Calculated properties

Calculations on NbTa2Te6 (Cm) ((100) biaxial strain, ε_∥ = +1.5%, ε_⊥ = 0) with PBE+D3(BJ) yield a near-Fermi-level density of states (DOS, window half-width ≈ 0.2 eV) of 0.397 states/eV per atom, a strain energy of 4.051 meV per atom and a mean in-plane normal stress in the tension-positive convention of 1.698 GPa. With WC, we obtain for Hf2Zr2TiN5 (R-3m) (+1% biaxial strain in the (0001) plane) a near-Fermi-level density of states (DOS, window half-width ≈ 0.2 eV) of 0.374 states/eV per atom. Calculations on Ni2GaBi (Pmn21) (+0.75% uniaxial strain along [001]) with PW91 yield a near-Fermi-level density of states (DOS, window half-width ≈ 0.2 eV) of 0.614 states/eV per atom. Calculations on Ru2CaSrO6 (I-42m) with WC yield a near-Fermi-level density of states (DOS, window half-width ≈ 0.2 eV) of 0.574 states/eV per atom, a degree of spin polarisation around E_F of -20.41 % and a max. atomic spin moment m_s of 0.827 μ_B. With DFT (LDA), we obtain for Fe (Fm-3m) a near-Fermi-level density of states (DOS, window half-width ≈ 0.2 eV) of 1.571 states/eV per atom, a ⟨v_F⟩ of 3.903 10⁵ m/s, a Hill-averaged shear modulus G_H of 197.0 GPa and an aggregate Young's modulus Y (VRH) of 496.4 GPa. Experimentally, Fe (Im-3m) has a Young's modulus of 210 GPa (99% Fe). Experimentally, Fe (bcc, Im-3m) has a shear modulus of 81 GPa. Calculations on AlCoAg2 (P3m1) with DFT-PBE yield a near-Fermi-level density of states (DOS, window half-width ≈ 0.2 eV) of 0.629 states/eV per atom, a ⟨v_F⟩ of 3.976 10⁵ m/s and a degree of spin polarisation around E_F of -37.31 %. Calculations on AlCuRuW (Pmmm) (at p = 7.5 GPa) with DFT-r2SCAN yield a near-Fermi-level density of states (DOS, window half-width ≈ 0.2 eV) of 0.402 states/eV per atom and a ⟨v_F⟩ of 5.675 10⁵ m/s. Calculations on CdVSc (I4mm) with DFT-PBE yield a near-Fermi-level density of states (DOS, window half-width ≈ 0.2 eV) of 0.769 states/eV per atom and a ⟨v_F⟩ of 2.534 10⁵ m/s. Calculations on fluorite-type LuH2 (Fm-3m) with WC yield a near-Fermi-level density of states (DOS, window half-width ≈ 0.2 eV) of 0.193 states/eV per atom and a ⟨v_F⟩ of 7.164 10⁵ m/s. Calculations on Sn8AuNi (C222) ((001) biaxial strain, ε_∥ = +2%, ε_⊥ = 0) with DFT (LDA) yield a near-Fermi-level density of states (DOS, window half-width ≈ 0.2 eV) of 0.419 states/eV per atom and a mean in-plane normal stress in the tension-positive convention of 2.917 GPa. With PBE+rVV10L, we obtain for V2O3 (R-3m) a near-Fermi-level density of states (DOS, window half-width ≈ 0.2 eV) of 0.455 states/eV per atom. With DFT-PBEsol, we obtain for Re3Co5 (Pmm2) (on the lattice of Re3Ru5) a near-Fermi-level density of states (DOS, window half-width ≈ 0.2 eV) of 1.120 states/eV per atom, a degree of spin polarisation around E_F of -33.26 % and a max. atomic spin moment m_s of 1.561 μ_B. Calculations on fcc Co with DFT-PBEsol yield a near-Fermi-level density of states (DOS, window half-width ≈ 0.2 eV) of 1.138 states/eV per atom, a ⟨v_F⟩ of 3.768 10⁵ m/s, a degree of spin polarisation around E_F of -74.08 %, a Hill-averaged shear modulus G_H of 114.6 GPa, an aggregate Young's modulus Y (VRH) of 296.8 GPa and an elastic stiffness c11 of 331.5 GPa. Experimentally, Co (Fm-3m) has a Young's modulus of 199.7 GPa (β (fcc), 298 K) and a C11 of 225 GPa (298 K). Experimentally, Co (P63/mmc) has a shear modulus of 74.82 GPa (polycrystal, 298 K). With DFT-PBE, we obtain for a 2D sheet of ReMoS4 (+1% in-plane uniaxial strain perpendicular to the shortest lattice vector, other dimensions fixed) a near-Fermi-level density of states (DOS, window half-width ≈ 0.2 eV) of 0.564 states/eV per atom, a strain energy of 0.813 meV per atom and a uniaxial stress (tension positive) of 0.864 N/m. With DFT-PBE, we obtain for MoReS2Se2 (P-6m2) (-1% biaxial strain in the (0001) plane) a near-Fermi-level density of states (DOS, window half-width ≈ 0.2 eV) of 0.408 states/eV per atom. Calculations on SiPb (P63/mmc) with LDA (VWN) yield a near-Fermi-level density of states (DOS, window half-width ≈ 0.2 eV) of 0.589 states/eV per atom. With DFT-PBEsol, we obtain for Co2Ni2SnGe (P3m1) a near-Fermi-level density of states (DOS, window half-width ≈ 0.2 eV) of 0.884 states/eV per atom, a degree of spin polarisation around E_F of -7.07 % and a max. atomic spin moment m_s of 0.128 μ_B. With DFT (LDA), we obtain for Co3Fe3Si2 (R3m) a near-Fermi-level density of states (DOS, window half-width ≈ 0.2 eV) of 0.804 states/eV per atom, a degree of spin polarisation around E_F of -35.99 % and a max. atomic spin moment m_s of 2.484 μ_B. Calculations on RuFeGa2 (P4/mmm) (at 6 GPa) with PW91 yield a near-Fermi-level density of states (DOS, window half-width ≈ 0.2 eV) of 0.990 states/eV per atom, a ⟨v_F⟩ of 3.128 10⁵ m/s, a degree of spin polarisation around E_F of -55.99 % and a max. atomic spin moment m_s of 0.999 μ_B. With DFT-PBE, we obtain for CsCl-type HgCa (Pm-3m) a near-Fermi-level density of states (DOS, window half-width ≈ 0.2 eV) of 0.597 states/eV per atom, a ⟨v_F⟩ of 7.550 10⁵ m/s, a Hill-averaged shear modulus G_H of 19.92 GPa, an aggregate Young's modulus Y (VRH) of 50.47 GPa, an elastic stiffness c11 of 54.05 GPa and an elastic stiffness c12 of 27.03 GPa. With DFT-PBEsol, we obtain for PbCdAu3 (P3m1) (-1.5% [11-20] uniaxial strain, lateral dimensions fixed) a near-Fermi-level density of states (DOS, window half-width ≈ 0.2 eV) of 0.288 states/eV per atom, a strain energy of 1.984 meV per atom and a uniaxial stress (+ tensile, − compressive) of -1.802 GPa. Calculations on rock-salt ZrN (+2.4% equibiaxial strain in (001)) with DFT-PBEsol yield a near-Fermi-level density of states (DOS, window half-width ≈ 0.2 eV) of 0.340 states/eV per atom, a ⟨v_F⟩ of 9.885 10⁵ m/s, a strain energy of 25.25 meV per atom and a mean in-plane normal stress in the tension-positive convention of 13.49 GPa. With DFT-r2SCAN, we obtain for ZnSbBiSe (P4/nmm) (at p = 3 GPa) a near-Fermi-level density of states (DOS, window half-width ≈ 0.2 eV) of 0.221 states/eV per atom. With DFT (LDA), we obtain for PbSiGe2 (P3m1) (on the lattice of SnSiGe2) a near-Fermi-level density of states (DOS, window half-width ≈ 0.2 eV) of 0.086 states/eV per atom. With DFT (LDA), we obtain for Ag2Y (Fd-3m) (on the lattice of Li2Y) a near-Fermi-level density of states (DOS, window half-width ≈ 0.2 eV) of 0.863 states/eV per atom, a Hill-averaged shear modulus G_H of 12.89 GPa, an aggregate Young's modulus Y (VRH) of 36.12 GPa, an elastic stiffness c11 of 83.86 GPa, an elastic stiffness c12 of 49.65 GPa and an elastic stiffness c44 of 10.65 GPa. Calculations on PdPtSi (I-4m2) (lattice parameters set to PtNiSi values) with DFT-r2SCAN yield a near-Fermi-level density of states (DOS, window half-width ≈ 0.2 eV) of 0.379 states/eV per atom and a ⟨v_F⟩ of 7.322 10⁵ m/s. Calculations on TaZr3C4 (Pm-3m) with DFT (LDA) yield a near-Fermi-level density of states (DOS, window half-width ≈ 0.2 eV) of 0.210 states/eV per atom. Calculations on Sn2AuNi3 (P-3m1) with revPBE yield a near-Fermi-level density of states (DOS, window half-width ≈ 0.2 eV) of 0.433 states/eV per atom. Calculations on α-Al with DFT-PBE yield a near-Fermi-level density of states (DOS, window half-width ≈ 0.2 eV) of 0.395 states/eV per atom, a ⟨v_F⟩ of 15.07 10⁵ m/s, a Hill-averaged shear modulus G_H of 31.53 GPa, an aggregate Young's modulus Y (VRH) of 83.45 GPa, an elastic stiffness c11 of 114.4 GPa and an elastic stiffness c12 of 60.73 GPa. In experiments on Al (Fm-3m), the shear modulus is 26 GPa (typical value), the Young's modulus is 70 GPa (thin rod), the C11 is 108 GPa (fcc, single crystal, 298 K) and the C12 is 62 GPa (fcc). With DFT-PBE, we obtain for GaInSe3 (R-3) (remark: doubtful) a near-Fermi-level density of states (DOS, window half-width ≈ 0.2 eV) of 0.033 states/eV per atom. Calculations on MgGeP2 (R-3m) with DFT-r2SCAN yield a near-Fermi-level density of states (DOS, window half-width ≈ 0.2 eV) of 0.439 states/eV per atom and a ⟨v_F⟩ of 5.704 10⁵ m/s. With LDA (VWN), we obtain for PbLaLiP2 (Pmmm) a near-Fermi-level density of states (DOS, window half-width ≈ 0.2 eV) of 0.290 states/eV per atom.